DFT results

## tetragonal Zr5Ni4Al (space group P4/m)
DFT (r2SCAN) results
density: 7.01 g/cm3
decomposition energy ΔEd (compound minus competing phases): 15 meV atom⁻¹
E_coh per atom: 5.53 eV per atom
DOS at the Fermi level: 0.59 per eV per atom

## tetragonal MnCoNi3Ga4 (space group P4/mmm)
DFT (r2SCAN) results
density: 8.13 g/cm3
decomposition energy ΔEd (compound minus competing phases): 123 meV atom⁻¹
E_coh per atom: 3.97 eV per atom
DOS at the Fermi level: 0.50 per eV per atom

## hexagonal Li2AgB2 (space group P-6m2)
DFT (r2SCAN) results
V/N: 12 Å³/atom

## triclinic CsInGe2Te6 (space group P1)
hybrid DFT (HSE06) results
calculated smallest valence-to-conduction band separation at the same k-point: 1.74 eV

## monoclinic Cs3Mn2F9 (space group C2)
r2SCAN+U+rVV10 results
V/N: 18 Å³/atom

## tetragonal LaRh2B2C (space group I4/mmm)
DFT (r2SCAN) results
V/N: 13 Å³/atom

## monoclinic KFeSe2 (space group C2/c)
DFT (PBE) results
maximum local magnetic moment: 2.85 μ_B
net magnetization: 0.00 T
E(lowest non-FM order) − E(FM): -350 meV per magnetic atom
measured: ordered moment = 3 μB (powder, for Fe, neutron diffraction)

## hexagonal IrPb (space group P6/mmm)
DFT (r2SCAN) results
V/N: 21 Å³/atom
measured: IrPb (P63/mmc): volume = 19.21 Å³/atom (diffraction)